According to r²SCAN, V6GaN (R-3) has a ΔE_f of -0.44 eV per atom.
According to HSE06, CuInSn6 (R-3) (-1.2% [1-100] uniaxial strain) has a mean atomic volume of 26.0 Å3/atom.
At the HSE12s level, Ge2SnSe2Te2 (C2/m) shows a calculated band-gap energy of 0.00 eV.
According to r²SCAN, AlSb (R-3m) (at 6 GPa) has a density of states within about 0.2 eV of the Fermi energy of 0.468 states/eV per atom and an average Fermi velocity of 15.27 10⁵ m/s.
At the r²SCAN level, Mo3Te4 (R-3) (+0.8% biaxial strain in the (11-20) plane) shows a mean atomic volume of 26.6 Å3/atom. When unstrained Mo3Te4 (R-3) is measured, the volume is 24.94 Å³/atom (293 K, diffraction).
At the GW (G₀W₀@r²SCAN) level, chalcopyrite MgSiP2 (I-42d) (-3% [110] uniaxial strain) shows a calculated E_g^dir of 2.320 eV. Measurements on unstrained MgSiP2 (chalcopyrite, I-42d) find a band gap of 2.03 eV (298 K, pseudodirect, E perpendicular to c, photoconductivity).
According to HSE06, Au5Zn3 (P4/mmm) ((001) biaxial strain, ε_∥ = +1.5%, ε_⊥ = 0) has a density of states within about 0.2 eV of the Fermi energy of 0.197 states/eV per atom.
According to PET-OMAD-S+D3(BJ) (machine-learned potential), C7H9NO2S (P1) (remark: without LO-TO splitting) has a top zone-centre optical mode of 3358 cm⁻¹.